When FeCo2Ge3 (Pmma) is calculated with r2SCAN, the elongation ratio of the Wulff shape is 1.07, the ECS flatness is 1.13, the Wulff area fraction of the main facet family is 23 %, the Wulff-shape surface energy Σγ_hkl A_hkl/ΣA_hkl is 1.414 J/m2, the E_f of a 5 nm nanoparticle is 0.131 eV per atom and the sphericity (Wulff construction) is 0.94.

When MgBeTe2 (I-42d) is calculated with HSEsol, the total magnetic moment per atom is 0.0 μB/atom.

We ran r2SCAN on MgSb2(PO4)2(OH)2(010) surface (P1, No. 1) and found that its surface formation energy is 0.4 J/m2.

When Tc3Pd(0001) surface (P63/mmc, No. 194) is calculated with RPA, on RPBE's structures, the RPA adsorption energy of H is -0.96 eV, the E_ads^RPA(CO) is -1.35 eV and the ΔE_H* − ΔE_CO* at the RPA level is 0.40 eV.

When NiC4O4 (Pa-3, No. 205) is calculated with r2SCAN+rVV10, the atomic volume is 16 A^3/atom.

We ran r2SCAN on Y2SiS (I41/amd, No. 141) and found that its incompressibility is 79 GPa.

We ran r2SCAN on the (105) surface of ZnIn2PbP4 (I-42m) (remark: perhaps lowered by a distortion) and found that its surface formation energy is 0.8 J/m2.

When alpha-NbPd3 is calculated with r2SCAN, the shear modulus μ is 87 GPa and the Young's modulus is 229 GPa.

We ran r2SCAN on PtSi15C16 (Cm, No. 8) and found that its heat of formation is -0.1 eV per atom.

We ran r2SCAN+rVV10 on BaAgP (P63/mmc) and found that its total magnetic moment per atom is 0.0 μB/atom.

We ran HSE06 on FeSi-type TcSi and found that its computed band-gap energy is 0.0 eV.

When TiWAl6(110) surface (P4/mmm, No. 123) is calculated with r2SCAN, the surface formation energy is 1.8 J/m2.

When the point defect Ag_Sr in cubic perovskite SrSiO3 is calculated with r2SCAN, against HSE06's band edges, the acceptor energy level EA measured from the top of the valence band is 1.51 eV and the deepest defect level measured from the nearest band edge is 1.51 eV.

We ran r2SCAN on Cu5O2(PO4)2 (P-1) and found that its incompressibility is 76 GPa.

We ran the study of doping limits (r2SCAN, against HSE06's band edges) on β-SiB3 and found that its n-type dopability limit below the conduction-band minimum (CBM) is -0.41 eV and its p-type dopability limit above the valence band edge is -0.09 eV.

When the (001) surface of Nb5ZnSb2 (I4/mcm) is calculated with r2SCAN, the surface formation energy is 1.8 J/m2.

When Cu3AsSe4 (P-43m) is calculated with r2SCAN, the atomic volume is 21 A^3/atom.

When Sn6SiO8 (F-43m, No. 216) is calculated with r2SCAN, the clamped-ion permittivity ε∞ computed with the r2SCAN functional is 5.14.

We ran the study of a defect (r2SCAN, against HSE06's band edges) on Cu on Ga's site in Ga3SiCN3 (Pm) and found that its formation energy of the defect with the Fermi level at mid-gap, under growth conditions that favour it is 3.57 eV.

We ran r2SCAN on MgSn(BO3)2 (R-3, No. 148) and found that its DOS effective mass of electrons mde is 0.76 m₀, its m*_DOS,h is 12.57 m₀, its minimum energy separation to the next conduction band for states near the CBM is 2.71 eV, its electron effective mass in the lightest direction is 0.59 m₀, its m*e along the heaviest axis is 1.42 m₀ and its energy separation between the CBM and the opposite-spin conduction band edge is 0.00 eV.

When TiMoC2 (R-3m) is calculated with r2SCAN+rVV10, the atomic volume is 10 A^3/atom.

We ran r2SCAN+rVV10 on K2Sn2Se5 (C2/c, No. 15) and found that its mass density is 4.42 g/cc, its decomposition energy (negative if stable) is -7 meV per atom and its energy of cohesion is 3.34 eV per atom.

We ran band alignment (HSE06, as a correction to r2SCAN) on the (01-12) surface of GdScO2 (R-3m) and found that its ΔEc relative to InP (HSE06) is 2.18 eV, its HSE06 valence band offset (hole barrier) from InP is -2.94 eV and its HSE06 barrier min(Φe, Φh) for injection from InP at the most stable surface is -2.94 eV.

When HgGeS (P21/m, No. 11) is calculated with r2SCAN, the mass density is 6.56 g/cc, the decomposition energy (negative if stable) is 79 meV per atom and the energy of cohesion is 2.55 eV per atom.

We ran r2SCAN on PrRh2Ge2(105) surface (I4/mmm, No. 139) and found that its surface formation energy is 1.3 J/m2.

As measured, MnCoGa2 (Fm-3m) has a saturation moment per atom of 0.335 μB (5 K, magnetometry). We ran r2SCAN on MnCoGa2 (P4/mmm, No. 123) and found that its largest atom-resolved magnetic moment is 3.32 Bohr magnetons, its saturation magnetisation μ_0M_s is 0.59 T, its Fermi-level spin polarization magnitude is 14 % and its energy advantage of parallel spin alignment over the best alternative arrangement is 27 meV per magnetic atom.

We ran r2SCAN+rVV10 on Al8Sb7N (F-43m) and found that its shear modulus μ is 26 GPa and its Young's modulus is 68 GPa.

We ran r2SCAN on Nb2BeSi (Amm2, No. 38) and found that its mass density is 6.50 g/cc, its decomposition energy (negative if stable) is 22 meV per atom, its energy of cohesion is 5.95 eV per atom and its DOS(EF) is 0.24 per eV per atom.

When KCu4Sb2 (R-3m, No. 166) is calculated with r2SCAN, the total magnetic moment per atom is 0.0 μB/atom.

We ran r2SCAN on ZrFe5Si3 (P63/m, No. 176) and found that its computed band-gap energy is 0.0 eV.

We ran HSE06 on SnSb12O20 (I23) and found that its electron complexity factor (HSE06) is 1, its HSE06 electron effective mass along the lightest direction is 0.63 m₀, its HSE06 electron effective mass along the heaviest direction is 0.63 m₀, its minimum vertical separation between the two lowest conduction bands near the CBM (HSE06) is 0.20 eV, its assured n-type complexity factor calculated with the HSE06 hybrid functional is 1 and its assured DOS mass md* for electrons from HSE06 is 0.62 m₀.

When Hf3Ni2Si3 (Cmcm, No. 63) is calculated with r2SCAN, the incompressibility is 179 GPa.